How well do first-principles methods describe layered perovskite La2Ti2O7 (P21)?

Polarization. Calculations give 28.7 μC/cm² with r²SCAN. Measurements give 5 μC/cm² (spontaneous polarisation, single crystal, 298 K, loop not fully saturated, D-E hysteresis loop).

Density. Calculations give 5.8 g/cm³ with r2SCANh, 5.79 g/cm³ with SCAN, 5.87 g/cm³ with GGA-PBEsol, 5.75 g/cm³ with r2SCAN+U, 5.82 g/cm³ with r2SCAN+rVV10, 5.76 g/cm³ with r²SCAN and 5.79 g/cm³ with HSE. Experiment gives 5.6 g/cm³ and 5.78 g/cm³ (monoclinic layered perovskite, theoretical density from unit cell).

Volume. Calculations give 12.66 Å³/atom with PBE0, 12.59 Å³/atom with r2SCAN+D3(BJ), 13.01 Å³/atom with GGA-PBE, 12.7 Å³/atom with rev-vdW-DF2, 12.32 Å³/atom with HSEsol, 12.59 Å³/atom with r2SCAN+D3, 13.16 Å³/atom with B3LYP, 12.66 Å³/atom with HSE, 12.73 Å³/atom with r²SCAN, 13.43 Å³/atom with revPBE, 12.48 Å³/atom with GGA-PBEsol, 12.52 Å³/atom with vdW-DF-cx, 13.59 Å³/atom with RPBE and 12.12 Å³/atom with DFT-LDA. Measurements give 12.65 Å³/atom (diffraction).

Static dielectric constant. Calculations give 55.5 with r2SCAN+rVV10, 56.7 with RPBE, 56.4 with r2SCAN+D3, 56.7 with GGA-PBEsol, 54.9 with HSE, 53.7 with DFT-LDA, 59.9 with revPBE, 60 with PBE+D3, 61.5 with r²SCAN, 52.7 with B3LYP, 55.5 with PBE0, 57.3 with r2SCAN+D4, 68.4 with GGA-PBE and 52.8 with r2SCAN0. Measurements give 50 (ceramic), 46 (perovskite layer, ceramic, 298 K, textured, free (unclamped)), 47 (ceramic, at 7.8 GHz) and 60 (perovskite layer, ceramic).

Band gap. Calculations give 3.50 eV with LAK, 9.88 eV with LC-ωPBE, on the r2SCAN structure, 2.99 eV with BEEF-vdW, 3.31 eV with r2SCAN with spin-orbit coupling, on the r2SCAN structure, 3.30 eV with r2SCAN+D3, 2.95 eV with GGA-PBE, 2.85 eV with vdW-DF-cx, 3.31 eV with r2SCAN+D4, 5.32 eV with PBE0, 4.48 eV with HSE, 2.86 eV with GGA-PBEsol, 2.84 eV with rVV10, 3.31 eV with r²SCAN and 2.81 eV with DFT-LDA. In the lab it is 4.0 eV (optical gap) and 3.8 eV (monoclinic perovskite).